| formula | space group | case | method | result | experiment |
|---|---|---|---|---|---|
| L12 MnNi<sub>3</sub> | Pm-3m, No. 221 | - | DFT (PBE) | cell length a 3.566 Å; crystal density 8.461 g/cm3; average nearest-neighbour interatomic distance 2.521 Å | a = 3.59 Å (295 K) |
| α-WSi<sub>2</sub> | - | - | DFT (PBE) | cell length a 3.231 Å; c-axis lattice parameter 7.878 Å; crystal density 9.692 g/cm3; average nearest-neighbour interatomic distance 2.616 Å | a = 3.212, c = 7.88 Å (tetragonal), density = 9.75 g/cm³ (MoSi2 type (C11b), X-ray density) |
| Ti<sub>3</sub>VO<sub>8</sub> | P2/m, No. 10 | - | DFT (PBE) | cell length a 4.642 Å; b lattice parameter 2.935 Å; c-axis lattice parameter 9.289 Å; crystal density 4.232 g/cm3; average nearest-neighbour interatomic distance 1.946 Å; conventional unit-cell parameter β 90.23 ° | - |
| ordered KTa<sub>0.5</sub>Nb<sub>0.5</sub>O<sub>3</sub> | R3m, No. 160 | - | DFT-LDA | cell length a 5.581 Å; c-axis lattice parameter 13.69 Å; crystal density 6.045 g/cm3 | - |
| Mg4Zn3O7 | R-3m | -1.2% biaxial strain in the (0001) plane | r2SCAN meta-GGA | cell length a 2.957 Å; c-axis lattice parameter 51.66 Å; crystal density 5.163 g/cm3; average nearest-neighbour interatomic distance 2.099 Å; shortest center-to-vertex distance in the Mg coordination polyhedron 2.082 Å; maximum distance from Mg to its first-shell neighbors 2.097 Å | - |
| K4Cl3Br | Pmmm | +1.2% biaxial strain in the (010) plane | DFT-LDA | cell length a 3.739 Å; b lattice parameter 5.180 Å; c-axis lattice parameter 10.56 Å; crystal density 2.783 g/cm3; average nearest-neighbour interatomic distance 3.182 Å; shortest center-to-vertex distance in the K coordination polyhedron 3.161 Å | - |
| BiNbTe4 | Imma, #74 | (010) biaxial strain, ε = -0.5% | r2SCAN meta-GGA | cell length a 7.630 Å; b lattice parameter 8.952 Å; c-axis lattice parameter 12.13 Å; crystal density 6.511 g/cm3; average nearest-neighbour interatomic distance 2.861 Å; shortest center-to-vertex distance in the Te coordination polyhedron 2.810 Å | - |
| ScCu<sub>2</sub>InO<sub>4</sub> | P2/m, No. 10 | -4.5% uniaxial strain along [100] | DFT (PBEsol) | cell length a 5.409 Å; b lattice parameter 3.299 Å; c-axis lattice parameter 6.035 Å; crystal density 5.646 g/cm3; average nearest-neighbour interatomic distance 1.899 Å; shortest center-to-vertex distance in the O coordination polyhedron 1.818 Å | - |
| Re<sub>2</sub>MoO<sub>9</sub> | P4/mmm, No. 123 | - | DFT-LDA | cell length a 3.754 Å; c-axis lattice parameter 11.27 Å; crystal density 6.399 g/cm3; average nearest-neighbour interatomic distance 1.868 Å; shortest center-to-vertex distance in the Mo coordination polyhedron 1.877 Å; maximum distance from Mo to its first-shell neighbors 1.905 Å | - |
| HfZrO<sub>3</sub>Te | - | 2D form, -1% uniaxial strain along a shortest lattice vector | DFT (PBEsol) | cell length a 3.180 Å; b lattice parameter 3.985 Å; average nearest-neighbour interatomic distance 2.167 Å; out-of-plane distance between the outermost atoms 5.744 Å; shortest center-to-vertex distance in the Zr coordination polyhedron 2.098 Å; maximum distance from Zr to its first-shell neighbors 2.279 Å | - |
| SnO | Cmc2<sub>1</sub>, No. 36 | - | rev-vdW-DF2 | cell length a 4.600 Å; b lattice parameter 5.156 Å; c-axis lattice parameter 12.13 Å; crystal density 6.218 g/cm3; average nearest-neighbour interatomic distance 2.162 Å; shortest Sn nearest-neighbor distance 2.162 Å | a = 5, b = 5.72, c = 11.12 Å (diffraction, on the paper's own axes); SnO (tetragonal, P4/nmm): density = 6.446 g/cm³ (273 K) |
| HfSnO4 | Pmn21 | at 2 GPa | DFT (PBE) | cell length a 3.227 Å; b lattice parameter 9.664 Å; c-axis lattice parameter 4.836 Å; crystal density 7.955 g/cm3; average nearest-neighbour interatomic distance 2.082 Å; average Sn-site bond length (6 nearest neighbors) 2.083 Å | - |
| YSc<sub>4</sub>InN<sub>6</sub> | P4mm, No. 99 | - | DFT (PBEsol) | cell length a 3.234 Å; c-axis lattice parameter 13.78 Å; crystal density 5.389 g/cm3; average nearest-neighbour interatomic distance 2.216 Å | - |
| Bi<sub>5</sub>SbSeTe<sub>8</sub> | - | 2D form, -0.75% uniaxial strain along a shortest lattice vector | DFT (PBEsol) | cell length a 4.265 Å; b lattice parameter 22.43 Å; average nearest-neighbour interatomic distance 3.036 Å; out-of-plane distance between the outermost atoms 7.502 Å; shortest center-to-vertex distance in the Sb coordination polyhedron 2.952 Å; maximum distance from Sb to its first-shell neighbors 3.150 Å | - |
| HfTi2NbSi4 | Pmmm | +1.2% biaxial strain in the (001) plane | r2SCAN meta-GGA | cell length a 3.701 Å; b lattice parameter 4.551 Å; c-axis lattice parameter 7.484 Å; crystal density 6.316 g/cm3; average nearest-neighbour interatomic distance 2.621 Å; shortest center-to-vertex distance in the Nb coordination polyhedron 2.607 Å | - |
| ordered LiTa<sub>0.5</sub>Nb<sub>0.5</sub>O<sub>3</sub> | Amm2, No. 38 | +0.75% biaxial strain in the (100) plane | DFT (PBEsol) | cell length a 5.607 Å; b lattice parameter 6.611 Å; c-axis lattice parameter 7.596 Å; crystal density 4.526 g/cm3; average nearest-neighbour interatomic distance 1.900 Å; shortest center-to-vertex distance in the Nb coordination polyhedron 1.779 Å | - |
| beta-Ge<sub>3</sub>N<sub>4</sub> | P6<sub>3</sub>/m, No. 176 | +0.8% uniaxial strain along [0001] | DFT (PBE) | cell length a 8.117 Å; c-axis lattice parameter 3.139 Å; crystal density 5.080 g/cm3; average nearest-neighbour interatomic distance 1.856 Å; shortest center-to-vertex distance in the N coordination polyhedron 1.852 Å; maximum distance from N to its first-shell neighbors 1.864 Å | unstrained Ge3N4 (rhombohedral, R-3): density = 5.25 g/cm³ (pycnometry); unstrained Ge3N4 (β, P63/m): a = 8.028, c = 3.077 Å |
| laitakarite (Bi<sub>4</sub>Se<sub>3</sub>) | R-3m, No. 166 | - | PBE+D3(BJ) | cell length a 4.275 Å; c-axis lattice parameter 39.53 Å; crystal density 8.540 g/cm3; average nearest-neighbour interatomic distance 2.960 Å; shortest center-to-vertex distance in the Se coordination polyhedron 2.899 Å; maximum distance from Se to its first-shell neighbors 3.074 Å | a = 4.27, c = 40 Å (hexagonal axes, R-3m, single crystal, X-ray diffraction) |
| half-Heusler MnPtSn | F-43m | -1% biaxial strain in the (111) plane | DFT (PBEsol) | cell length a 6.103 Å; crystal density 10.78 g/cm3; average nearest-neighbour interatomic distance 2.637 Å; shortest center-to-vertex distance in the Mn coordination polyhedron 2.635 Å; maximum distance from Mn to its first-shell neighbors 2.665 Å; out-of-plane strain normal to (111) 1.222 % | unstrained MnPtSn (cubic half-Heusler, F-43m): a = 6.25 Å (300 K, powder XRD) |
| MoSe<sub>2</sub> | - | 2D form | DFT (PBEsol) | cell length a 3.267 Å; average nearest-neighbour interatomic distance 2.515 Å; out-of-plane distance between the outermost atoms 3.329 Å | - |
| alpha-PbO<sub>2</sub> | Pbcn, No. 60 | - | DFT (PBEsol) | cell length a 5.084 Å; b lattice parameter 5.930 Å; c-axis lattice parameter 5.484 Å; crystal density 9.609 g/cm3; average nearest-neighbour interatomic distance 2.149 Å | a = 4.948, b = 5.951, c = 5.497 Å (diffraction, on the paper's own axes), density = 9.8 g/cm³ (α, columbite, X-ray density) |
| Be<sub>2</sub>MnScSi<sub>2</sub> | P-3m1, No. 164 | at 4 GPa | DFT (PBEsol) | cell length a 3.806 Å; c-axis lattice parameter 5.525 Å; crystal density 4.170 g/cm3; average nearest-neighbour interatomic distance 2.332 Å; average Mn-site bond length (12 nearest neighbors) 2.481 Å | - |
| cubic perovskite PbVO<sub>3</sub> | - | at 12 GPa | DFT (PBE) | cell length a 3.824 Å; crystal density 9.089 g/cm3; average nearest-neighbour interatomic distance 2.071 Å; average Pb-site bond length (12 nearest neighbors) 2.704 Å | - |
| GeSiN<sub>2</sub>O | Cm, No. 8 | -2.4% uniaxial strain along [001] | DFT (PBEsol) | cell length a 5.649 Å; b lattice parameter 9.146 Å; c-axis lattice parameter 4.874 Å; crystal density 3.818 g/cm3; average nearest-neighbour interatomic distance 1.709 Å; shortest center-to-vertex distance in the Si coordination polyhedron 1.638 Å | - |